Simulation summary

Q: What does DFT-LDA give for the (0001) surface of Ti3Pb [P63/mmc] (7.1 Å film) (remark: doubtful: it includes the strain energy of another functional's geometry)?
A: The surface energy is 1.86 J/m2.

Q: What does DFT (PBEsol) give for Sn3GeTe2Se2 [Cm]?
A: The mean nearest-neighbour (NN) distance of tellurium for a coordination number of 6 is 3.045 Å and the mean nearest-neighbour (NN) distance of selenium for a coordination number of 6 is 3.037 Å.

Task: estimate the DFT (PBE) result for neutral antisite Cu on the Al sublattice (Cu_{Al}) in AlCu [R3̄m] (32-atom simulation cell).
Answer: average nearest-neighbor outward relaxation at the defect site -0.019 Å and maximum change in position of a host atom 0.053 Å

Q: What does DFT-LDA give for the (112̄0) surface plane of CaPbS₂ [R3̄m] (8.1 Å thick)?
A: The calculated bandgap is 1.77 eV.

Q: What does DFT (PBE) give for Al2CS [R3m]?
A: The K0 is 88 GPa.

Q: What does MACE-MPA-0 (machine-learned potential) give for the (112̄0) surface plane of Pb₃SSe₂ [P3̄m1] (6.5 Å thick)?
A: The surface energy is 0.43 J/m2.

Q: What does DFT-LDA give for an I atom occupying a Se lattice site (I_{Se}) (next to 2 Sn and 1 Zr) in ZrSnSe₄ [P2/m] (site fraction 1/16) (remark: doubtful: it includes the strain energy of another functional's geometry)?
A: The energy of substitution is -0.87 eV.

Task: estimate the DFT (PBEsol) result for the (110) surface of LiBi [P4/mmm] (14.1 Å film) (remark: doubtful).
Answer: surface energy 0.49 J/m2

Q: What does DFT (PBEsol) give for a Sn atom occupying a Bi lattice site (Sn_{Bi}) (6-fold site) in LaBi₂FeO₆ [R3] (site fraction 1/8)?
A: The cell parameter a is 5.836 Å, the c-axis length is 14.81 Å, the average nearest-neighbor distance at the 6-coordinate dopant site is 2.113 Å and the relative change in mean atomic volume is -0.867 %.

In the lab, RuAs2 (Pnnm) shows a volume of 16.61 Å³/atom (diffraction).
Q: What does PET-OMat-S (machine-learned potential) give for marcasite-type ruthenium diarsenide [Pnnm]?
A: The cell volume per atom is 17.2 Å3/atom.

Experiment gives MoS2 (P63/mmc) an electron affinity of 4 eV.
Q: What does PBE+D3(BJ) give for a two-dimensional structure of rhombohedral molybdenum disulfide (4L) (remark: doubtful)?
A: The conduction band minimum below the vacuum level is 4.17 eV.

Task: estimate the LDA (VWN) result for the (0001) surface plane of Au₃Mg₂ [P3̄m1] (5.6 Å thick) (remark: doubtful: it includes the strain energy of another functional's geometry).
Answer: surface energy 0.80 J/m2

Q: What does RPBE give for CSi3 [R-3] (remark: doubtful)?
A: The N(E) within ~0.4 eV of EF is 0.147 states/eV per atom.

Q: What does DFT (PBEsol) give for the (001) surface plane of Al₂Cu [Immm] (12.4 Å thick)?
A: The vacuum work function is 4.03 eV.

Task: estimate the PBEsol+D3(BJ) result for Cd₃F₂Br₃Cl [Fmm2] (remark: doubtful: it relaxed to a cell whose proportions differ from the given one's by over 8%).
Answer: conduction-band effective mass 0.30 mₑ

Task: estimate the DFT (PBEsol) result for a B atom occupying a N lattice site (B_{N}) (next to 4 Nb and 2 Ti) in TiNbCN [I4̄m2] (doped with 12.5% boron).
Answer: N(E) within ~0.4 eV of EF 0.343 states/eV per atom

Task: estimate the rSCAN result for the (001) surface plane of B20 manganese monogermanide (7.0 Å thick) (remark: doubtful).
Answer: vacuum work function 4.51 eV

Q: What does r2SCAN meta-GGA give for the (112̄0) surface plane of ordered Ga₀.₅Al₁.₅O₃ [R3̄] (9.8 Å thick)?
A: The conduction band minimum below the vacuum level is 3.94 eV.

Q: What does r2SCAN meta-GGA give for a neutral N vacancy (next to 3 Mo and 3 W) in W2MoN3 [P-6m2] (24-atom cell, from the pure elements)?
A: The energy of formation is 0.24 eV.

Task: estimate the MACE-MPA-0 (machine-learned potential) result for Ag₃Pd [Pm3̄m].
Answer: cell volume per atom 17.2 Å3/atom

Task: estimate the DFT (PBE) result for alpha-molybdenum trichloride.
Answer: largest on-site spin moment 1.622 μ_B

Task: estimate the HSE06@PBE result for the (100) surface plane of ordered InP₀.₈As₀.₂ [Imm2] (6.4 Å thick).
Answer: calculated bandgap 1.22 eV

Task: estimate the LDA (VWN) result for the (111) surface plane of copper (Cu) (4.1 Å thick).
Answer: N(E) within ~0.2 eV of EF 0.351 states/eV per atom

Q: What does r2SCAN+D4 give for a two-dimensional structure of ordered InTe₀.₅Se₀.₅ [R3m] (3L) (remark: doubtful)?
A: The conduction band minimum below the vacuum level is 4.14 eV.